DFT results

ordered Mg0.25Cd0.25Zn0.5S [Pm]; PET-MAD-S 1.6 (machine-learned potential); shear modulus (Hill average) 24.68 GPa; Young's modulus (Hill average) 65.89 GPa
PtPdZrHfSi2 [Pmc2_1], +0.8% biaxial strain in the (010) plane; PBEsol; volume 16.1 Å³/atom
AgLi7O4 [P-43m], on the lattice of NaLi7O4; rSCAN; mean electron mass 0.59 m_e
WLa2MgO6 [R-3]; PET-OMat-S (machine-learned potential); volume 13.1 Å³/atom
Nb3Ir [Pm-3n]; PET-OMAD-S (machine-learned potential); volume 16.7 Å³/atom; vs lab value: volume 16.92 Å³/atom (diffraction)
WZrSe4 [P3m1]; rSCAN; density of states within about 0.2 eV of the Fermi level 0.315 states/eV per atom
NiPdPtFe [Pmmm], +2% uniaxial strain along [001], other dimensions held; optB86b-vdW; net moment 1.17 μB/atom
AlGa2ScIn2N6 [Cm], +0.5% uniaxial strain along [001]; PBEsol; volume 13.0 Å³/atom
Ag2Au3 [P4/mmm], on the lattice of Li3Ag2; PBE; calculated band gap 0.00 eV
SrCr2Mn2O8 [C2/m]; r²SCAN; largest spin moment on one atom 3.040 μB
HfSiC2 [P3m1]; WC; calculated band gap 0.70 eV
ordered SnSe0.75S0.25 [Pm-3m]; PBE; volume 27.1 Å³/atom
Mo6SbSe8 [R-3]; GFN1-xTB (tight binding); volume 21.1 Å³/atom
Mo3Ta [P4/mmm]; AM05 (remark: doubtful: it includes the strain energy of another functional's geometry); energy relative to the Fm-3m order -9.283 meV/atom
t-selenium; PBE (remark: doubtful: it relaxed to a cell whose proportions differ from the given one's by over 8%); volume 29.9 Å³/atom; vs lab value: volume 26.10 Å³/atom (diffraction)
molybdenum diboride [P6_3/mmc], +3% biaxial strain in the (11-20) plane; LAK; density of states within about 0.2 eV of the Fermi level 0.179 states/eV per atom
Fe8CoBa4O17 [C2]; PBE+U; energy of formation -1.99 eV/atom
cubic zinc sulfide; r²SCAN; bulk modulus 80 GPa; vs lab value: bulk modulus 77 GPa (zincblende)
Cu4NH [P-43m], -2.4% biaxial strain in the (001) plane; PBEsol (remark: without LO-TO splitting); top optical phonon 1399 cm-1
ordered Ga0.8Al0.2P [R3m]; PET-OMat-S+D3(BJ) (machine-learned potential); elastic constant C44 44.36 GPa; Poisson's ratio (Hill average) 0.249; Vickers hardness (empirical estimate) 7.567 GPa; longitudinal speed of sound in a polycrystal 6.293 km/s; transverse speed of sound in a polycrystal 3.636 km/s; elastic Debye temperature 441.4 K
ordered InSb0.8As0.2 [R3m]; PET-MAD-S 1.6 (machine-learned potential) (remark: without LO-TO splitting); top optical phonon 210 cm-1
Zr2HfGeO8 [Cm], on the lattice of Zr2TiGeO8; GLLB-SC; mean electron mass 0.95 m_e
2H-WSe2 [P63/mmc]; GFN1-xTB (tight binding); mean electron mass 0.56 m_e
ordered Hf0.5Ti0.5TaSi2 [R3m]; MACE-MPA-0 (machine-learned potential); volume 17.0 Å³/atom
ordered Mo0.5W0.5 [Cmmm], on the lattice of TiW; LDA; density of states within about 0.2 eV of the Fermi level 0.554 states/eV per atom; mean Fermi velocity 7.404 10⁵ m/s
In4AlAs2Sb3 [R3m]; PBE; energy of formation -0.16 eV/atom
ordered SnSe0.5Te0.5 [Amm2], +3% biaxial strain in the (001) plane, other dimensions held; LDA; calculated band gap 0.39 eV
ordered CsSnCl1.5Br1.5 [P-4m2]; r²SCAN; calculated smallest direct gap 0.967 eV; vs lab value: CsSnCl1.5Br1.5 (alloy, Pm-3m): band gap 2.26 eV (diffuse reflectance)
TaBiBa2O6 [Amm2]; LDA; calculated band gap 0.93 eV; vs lab value: TaBiBa2O6 (R-3): band gap 3.2 eV (film, 40 nm, optical absorption)
WTaC [C2/m], -2.4% biaxial strain in the (001) plane; PBE; lattice constant a 10.70 Å; lattice constant b 3.017 Å; lattice constant c 5.392 Å; density 16.24 g/cm³; mean distance to the nearest neighbour 2.118 Å; shortest distance from W to its first shell of neighbours 2.104 Å
NbTiBa2O6 [P4/mmm]; PBE; density of states within about 0.2 eV of the Fermi level 0.225 states/eV per atom
Mo2V2O11 [R-3m], -0.5% uniaxial strain along [0001]; PBE+D3(BJ); energy relative to the unstrained cell 0.044 meV/atom; uniaxial stress, positive in tension -0.206 GPa